DFT results

Q: What does r2SCAN give for InPO3 (No. 155)?
A: The mean electron effective mass is 1.24 electron masses.

Task: estimate the PBE result for Ti3Pd3GeSi2 (No. 189) ((0001) plane strained biaxially by -3.6%).
Answer: volume 15 Å³ per atom

Task: estimate the revPBE result for TiTaO4 (No. 119) (-1% uniaxial deformation along [100]).
Answer: net magnetic moment 0.1 μB per atom

Task: estimate the PBE result for SnSi2 (C2/m) (+2% uniaxial strain along [001], other dimensions held).
Answer: density of states within about 0.4 eV of the Fermi level 0.164 states/eV per atom, energy relative to the unstrained cell 3.302 meV/atom and uniaxial stress, positive in tension 2.053 GPa

Q: What does MACE-MPA-0 (machine-learned potential) give for FePd2Ni3 (No. 99)?
A: The shear modulus (Hill average) is 74.98 GPa, the Young's modulus (Hill average) is 197.6 GPa, the elastic constant C11 is 291.5 GPa, the elastic constant C12 is 97.57 GPa, the elastic constant C13 is 158.1 GPa and the elastic constant C33 is 216.8 GPa.

Task: estimate the GFN1-xTB (tight binding) result for Pb4GeSeTe4 (No. 160) ((0001) plane strained biaxially by -1.6%).
Answer: energy relative to the unstrained cell 3.364 meV/atom and mean in-plane stress, positive in tension -1.145 GPa

Q: What does r2SCAN give for Hf2CAs (No. 166) (remark: doubtful: it includes the strain energy of another functional's geometry)?
A: The formation energy is -1.1 eV per atom.

Q: What does MACE-MPA-0 (machine-learned potential) give for NaLaMn2O6 (P4/mmm) (remark: not the ground state)?
A: The bulk modulus is 146 GPa.

Task: estimate the PBEsol result for FeCo2Ni3 (C2/m) (at 20 GPa).
Answer: net magnetic moment 1.3 μB per atom

Q: What does PBEsol give for pyrargyrite (Ag3SbS3) (R3c) (at 1 GPa)?
A: The mean electron effective mass is 0.40 electron masses.

Task: estimate the r2SCAN+D3(BJ) result for ScGaO3 (No. 8) ((010) plane strained biaxially by -2.4%).
Answer: energy relative to the unstrained cell 14.21 meV/atom and mean in-plane stress, positive in tension -8.650 GPa

Task: estimate the AM05 result for rutile titanium dioxide (No. 136) ((001) plane strained biaxially by -0.5%).
Answer: volume 10 Å³ per atom
Experimentally, unstrained TiO2 (P42/mnm) has a volume of 10.39 Å³/atom (diffraction).

Q: What does PW91 give for FePd6In (No. 123)?
A: The density of states within about 0.2 eV of the Fermi level is 0.718 states/eV per atom, the spin polarisation near the Fermi level is -15.21 % and the largest spin moment on one atom is 3.342 μB.

Q: What does PBE+D3(BJ) give for tetradymite-type Sb2SeTe2 ((0001) plane strained biaxially by +1.5%) (remark: without LO-TO splitting)?
A: The highest zone-center phonon frequency is 175 cm⁻¹.
In the lab, unstrained Sb2SeTe2 (rhombohedral tetradymite-type, R-3m) shows a highest zone-centre phonon of 168 cm⁻¹ (300 K, polarised micro-Raman).

Task: estimate the LDA result for MgCr6Al2GaAs3 (P-6m2) (+0.5% biaxial strain in the (0001) plane).
Answer: density of states within about 0.4 eV of the Fermi level 0.755 states/eV per atom

Q: What does PBEsol give for YFe4Al8 (No. 139) (+1.6% (001) biaxial strain, out-of-plane dimension fixed)?
A: The density of states within about 0.4 eV of the Fermi level is 0.574 states/eV per atom, the spin polarisation near the Fermi level is -30.74 %, the largest spin moment on one atom is 1.455 μB and the mean in-plane stress, positive in tension is 4.934 GPa.

Task: estimate the HSEsol result for β-CrPO4 (Cmcm) (remark: not the ground state).
Answer: calculated band gap 3.4 eV

Q: What does r2SCAN give for Rb3KMn2F12 (P-4m2)?
A: The net magnetic moment is 0.3 μB per atom.

Q: What does PBEsol give for post-perovskite sodium magnesium fluoride (unrelaxed symmetry: Cmcm)?
A: The shear modulus (Hill average) is 33.31 GPa, the Young's modulus (Hill average) is 85.29 GPa, the energy relative to the Pnma structure is 28.61 meV/atom, the Poisson's ratio (Hill average) is 0.280 and the longitudinal speed of sound in a polycrystal is 5.917 km/s.
In experiments on NaMgF3 (perovskite, Pnma), the shear modulus is 46.7 GPa (298 K, Voigt-Reuss-Hill average).

Q: What does LDA give for RuCuAl2 (Cmmm)?
A: The lowest optical phonon at the zone centre (negative if imaginary) is 63.34 cm⁻¹.

Task: estimate the PBE+U result for Ni2Sb3O7 (No. 36).
Answer: largest spin moment on one atom 1.760 μB

Task: estimate the LDA result for SnSi11 (C222) (remark: doubtful: it includes the strain energy of another functional's geometry).
Answer: formation energy 0.3 eV per atom

Q: What does PET-OMat-S (machine-learned potential) give for B2 HgMn?
A: The volume is 18 Å³ per atom.
Experimentally, it has a volume of 18.38 Å³/atom (diffraction).

Task: estimate the r2SCAN result for PbGeSTe (No. 160).
Answer: formation energy -0.3 eV per atom